ZrSi3C2Ge2 (R3m), at 10 GPa; PET-OMAD-S (machine-learned potential); volume: 13.8 Å3/atom
Fe2Co3Au3 (P4mm); PET-OMat-S (machine-learned potential); lowest optical phonon frequency at Γ (imaginary shown as negative): 70.36 cm⁻¹
SnPtS2Se2 (Pm); PBE+D3(BJ); volume: 21.3 Å3/atom
ilmenite-type LiTaO3; HSE06@PBE; calculated energy gap: 6.26 eV [experiment: LiTaO3 (R3c): band gap 4.8 eV]
Ti2TaNi2Al11 (P4mm); GGA-PBE; ΔEf: -0.35 eV per atom
Sb2S3 (R-3m); PBE+D3(BJ); lattice parameter a: 3.879 Å; unit cell dimension c: 27.18 Å; calculated density: 4.780 g/cm³; average nearest-neighbour interatomic distance: 2.705 Å; minimum distance from Sb to its nearest neighbors: 2.664 Å; longest Sb–neighbour distance in the first coordination sphere: 2.868 Å [experiment: Sb2S3 (Pnma): density 4.6 g/cm³ (293 K)]
monoclinic TiO (C2/m), -3% biaxial strain in the (001) plane; TPSS; volume: 10.3 Å3/atom [experiment: unstrained TiO (C2/m): volume 10.80 Å³/atom (diffraction)]
In2CuSn (C2/m), at 1 GPa; GGA-PBE; DOS within ~0.2 eV of EF: 0.384 states/eV per atom; average Fermi velocity: 11.21 10⁵ m/s